Computed values

crystal, symmetry, system, experiment, method, remark, result
rhombohedral Zn2STe, R3m, "+2.25% strain along the [0001] axis, no transverse cell relaxation", -, DFT (PBEsol), -, theoretical Eg^dir 0.193 eV
NiAs-type MnSe, -, -, "a = 3.87, c = 6.3 Å (NiAs type, powder, 4.2 K, neutron diffraction); MnSe (cubic, Fm-3m): density 5.45 g/cm³ (298 K)", DFT (PBE), -, length of lattice vector a 3.786 angstrom; c 6.169 angstrom; mass density 5.809 g cm⁻³; average nearest-neighbor distance 2.675 angstrom
monoclinic ZnSiO3, Cm, +1% [001] uniaxial strain, -, DFT (PBEsol), doubtful, hole effective mass (harmonic mean over directions) 1.449 m_0
monoclinic CdMnSeTe, Cm, +1.5% [100] uniaxial strain, -, HSE06 hybrid DFT, -, largest single-site spin moment (m_max) 4.292 Bohr magnetons
HfZrC2, R-3m, +2.25% shear strain between [1-100] and [11-20], -, DFT (PBE), -, density of states within about 0.2 eV of the Fermi energy 0.148 states/eV per atom; E_strain 3.557 meV per atom; shear stress component 3.917 GPa
tetragonal HgInGaTe4, I-4, under biaxial strain of +0.75% in the (001) plane, -, r2SCAN meta-GGA, -, "hole effective mass (harmonic mean over directions) 0.218 m_0; E_strain 0.356 meV per atom; average in-plane normal stress (+ tensile, − compressive) 0.215 GPa"
PtNi, R-3m, -, "PtNi (disordered, Fm-3m): saturation moment per atom 0.25 μB (disordered, vibrating sample magnetometer)", rVV10, -, net spin moment 0.50 Bohr magnetons per atom
orthorhombic BaZnOS, Cmcm, -, "a = 3.962, b = 12.854, c = 6.117 Å (240 K, diffraction, on the paper's own axes)", r2SCAN meta-GGA, -, length of lattice vector a 3.954 angstrom; b-axis lattice constant 12.90 angstrom; c 6.124 angstrom; mass density 5.331 g cm⁻³; average nearest-neighbor distance 2.285 angstrom; minimum first-shell coordination distance d_min of S 2.325 angstrom
hexagonal PrMn6Ge4Si2, P6/mmm, -, -, DFT (PBE), -, volume per atom 14.6 A^3/atom
rhombohedral GaAlP2, R3m, -, -, DFT (PBEsol), -, volume per atom 20.3 A^3/atom
WMo3N4, P-3m1, +4.5% biaxial strain in the (0001) plane, -, PW91, -, density of states within about 0.2 eV of the Fermi energy 0.443 states/eV per atom
rhombohedral MnO, R-3m, under biaxial strain of -1% in the (0001) plane, -, DFT (PBEsol), -, strain perpendicular to the (0001) plane 1.189 %